Computed values

SiSn [Pm-3m] | r2SCAN | crystal density 5.835 g cm⁻³ | mean distance to the closest neighbouring atom 3.005 Å | unit-cell parameter a 3.470 Å | shortest interatomic distance involving Sn 3.005 Å
Hf6Fe16Si7 [Fm-3m] | PBE | average volume per atom 13 A^3/atom
Be2Li2AsSb [P-6m2] | PET-MAD-S 1.6 (machine-learned potential) | lowest q = 0 optical phonon frequency ν_opt (minus sign if imaginary) 59.24 cm-1
SiO2 [P3121], biaxial ε∥ = +1.2%, (0001) plane | r2SCAN | computed Eg^dir 6.823 eV; vs experiment: unstrained SiO2 (P42/mnm): optical gap 8.75 eV (single crystal, 290 K, optical absorption threshold)
GaScYN3 [P3m1] | PBE | directional harmonic mean hole mass ⟨1/mh*⟩⁻¹ 0.637 mₑ
MoTa6 [C2/m] | PBEsol | near-Fermi-level density of states (DOS, window half-width ≈ 0.2 eV) 1.089 states/eV per atom
ZrPI, free-standing 2D crystal | HSE06@PBE | computed VBM–CBM gap 2.5 eV
InBP2 [R3m], +2.4% biaxial strain in the (0001) plane | PBE (remark: doubtful: the gap is so narrow that the bands may be crossed or inverted) | computed VBM–CBM gap 0.1 eV
Ti2ZrHfO8 [Pm] | GLLB-SC | computed Eg^dir 5.929 eV
CuCo3 [P-3m1], biaxial ε∥ = +0.75%, (11-20) plane | PBEsol | near-Fermi-level density of states (DOS, window half-width ≈ 0.2 eV) 0.777 states/eV per atom | electron spin polarization in an energy window around EF -57.85 % | maximum site-projected spin moment 1.572 μB | E(ε) − E(0) 1.490 meV/atom | mean in-plane stress (negative in compression) 2.953 GPa
GaNb2AsS4 [P-3m1] | PBE | average volume per atom 20 A^3/atom
InCuCo [P63/mmc] | MACE-MPA-0 (machine-learned potential) | bulk modulus B 122 GPa